Simulation summary

Formula; Symmetry; Case; Theory; Remark; Result; experiment
CaMg4Rh; Pmma; neutral Ca vacancy, 48-atom cell; r²SCAN; -; D(E) averaged from about 0.4 eV below to about 0.4 eV above E_F 0.507 states/eV per atom; -
Ag2SbTe2Se; Cmc21; -; GGA-PBEsol; -; Θ_D (elastic) 87.97 K; -
Hg2Sb2O7; Fd-3m; neutral O vacancy (2-fold site), 44-atom cell; r2SCAN0; -; "calculated largest spacing between adjacent energy levels near the Fermi level 2.163 eV; calculated energy gap between occupied and unoccupied states 2.163 eV"; -
UCoAl; P-62m, hexagonal; (10-10)-oriented surface, 5.6 Å slab; GGA-PBEsol; -; DOS spin polarization near E_F 59.31 %; -
NdCu2In; Fm-3m; -; LDA+U; -; calculated band gap E_g 0.00 eV; -
Y2Pd4Ga3Ge; P-4m2, tetragonal; Pd_Ga^{0} center (5-fold site), periodic cell with 30 atoms; HSEsol; -; D(E) averaged from about 0.4 eV below to about 0.4 eV above E_F 0.413 states/eV per atom; -
SrTaNO2; P4mm, tetragonal; Va_Sr^{0} center, periodic cell with 30 atoms; GGA-PBEsol; doubtful: the moment doesn't fit the electron count, so bands are partly filled on this k-mesh; "total magnetic moment per cell 1.258 μ_B; largest atomic spin magnetic moment 0.182 μ_B"; -
K2CaMgAs2; P-4m2, tetragonal; Se_As center, 1/8 substitution; PBEsol+D3; doubtful: it includes the strain energy of another functional's geometry; substitutional energy -0.46 eV; -
Nb4Au; C2/m, monoclinic; (001)-oriented surface, 21.7 Å slab; HSE; -; calculated band gap E_g 0.00 eV; -
SnGe4Si7; P3m1, trigonal; Pb_Si center (site 1 of 7), 1/28 substitution; optB88-vdW; -; calculated energy gap between occupied and unoccupied states 0.000 eV; -
Mg2LaAg; F-43m; neutral Mg-on-La antisite, 64-atom cell; r²SCAN; -; D(E) averaged from about 0.4 eV below to about 0.4 eV above E_F 0.636 states/eV per atom; -
IrCoNi2Al4; I4mm, tetragonal; (100)-oriented surface, 6.0 Å slab; GGA-PBEsol; -; workfunction 4.95 eV; -
SnTeS4; P2/m, monoclinic; free-standing 2D crystal, 4-layer stack; r2SCAN+D3(BJ); -; valence band maximum below the vacuum level 6.13 eV; -
La5YAs6; C2/m, monoclinic; Y_i^{0} center, periodic cell with 36 atoms; GGA-PBEsol; -; D(E) averaged from about 0.4 eV below to about 0.4 eV above E_F 0.246 states/eV per atom; -
Y6RuRh5; Cmmm, orthorhombic; (010)-oriented surface, 21.5 Å slab; r²SCAN; -; workfunction 3.61 eV; -
Ru2PtAg; R3m; (11-20) surface, 4.1 Å film; PET-OMAD-S (machine-learned potential); -; surface energy per unit area 2.41 J/m2; -
CuSn2; Fm-3m, cubic; (111)-oriented surface, 7.4 Å slab; r²SCAN; -; "average nearest-neighbor distance 2.746 Å; film thickness (nucleus to nucleus) 5.738 Å; shortest interatomic distance d_min 2.666 Å"; -
BaCuBSe3; C2/m, monoclinic; (001)-oriented surface, 14.1 Å slab; vdW-DF; -; calculated smallest direct gap 1.147 eV; -
Pb2CdSnTe4; P4mm, tetragonal; Va_Cd^{0} center, periodic cell with 32 atoms; GGA-PBEsol; -; D(E) averaged from about 0.4 eV below to about 0.4 eV above E_F 0.399 states/eV per atom; -
strontium tellurate; C2/c, monoclinic; -; SevenNet-0 (machine-learned potential); -; mean atomic volume 15.0 Å^3/atom; SrTeO4 (Pbcn): volume 15.40 Å³/atom (295 K, diffraction)
Pb3ZnSTe3; Amm2, orthorhombic; -; HSE; -; formation enthalpy -0.46 eV/atom; -
TiRu5Si4; P4/mmm, tetragonal; (110)-oriented surface, 4.2 Å slab; r²SCAN; -; surface energy per unit area 2.06 J/m2; -
Ti2IrSi2; P4/mbm, tetragonal; (100)-oriented surface, 6.1 Å slab; HISS; doubtful: it includes the strain energy of another functional's geometry; surface energy per unit area 2.64 J/m2; -
V3WRu2; Cmmm; (010) surface, 6.4 Å film; HSEsol; -; D(E) averaged from about 0.2 eV below to about 0.2 eV above E_F 0.856 states/eV per atom; -
WPtAu; P4/nmm, tetragonal; (001)-oriented surface, 12.3 Å slab; HSE; -; D(E) averaged from about 0.2 eV below to about 0.2 eV above E_F 0.277 states/eV per atom; -
CaLaPd4Ge2; P-6m2, hexagonal; Sn_Ge center, 1/8 substitution; HSE; -; substitutional energy -0.09 eV; -
NiMoO4; Cmcm; (110) surface, 4.7 Å film; r²SCAN; -; largest atomic spin magnetic moment 1.628 μ_B; -
InGa3P2Sb2; C2; -; HSE; -; "calculated largest spacing between adjacent energy levels near the Fermi level 1.239 eV; calculated energy gap between occupied and unoccupied states 1.239 eV"; -
PtCo3; Fmmm, orthorhombic; -; MACE-MPA-0 (machine-learned potential); -; "G_VRH 113.7 GPa; E_Hill 291.9 GPa; elastic tensor component C11 329.2 GPa; elastic tensor component C12 176.6 GPa; elastic tensor component C13 168.0 GPa; elastic tensor component C33 348.4 GPa"; -
Pt4Sn; I4/m, tetragonal; (101)-oriented surface, 10.2 Å slab; r²SCAN; -; surface energy per unit area 1.53 J/m2; -
Rb2CaCl2I2; I4/mmm, tetragonal; -; GGA-PBEsol; -; "elastic tensor component C13 5.65 GPa; elastic tensor component C33 27.15 GPa; elastic tensor component C44 3.72 GPa; polycrystalline Poisson's ratio ν (Hill average) 0.293; polycrystalline longitudinal elastic wave velocity v_l 2.817 km/s; polycrystalline transverse sound velocity 1.523 km/s"; -
InAl2C; P63/mmc, hexagonal; (10-10)-oriented surface, 13.5 Å slab; GGA-PBEsol; -; D(E) averaged from about 0.2 eV below to about 0.2 eV above E_F 0.241 states/eV per atom; -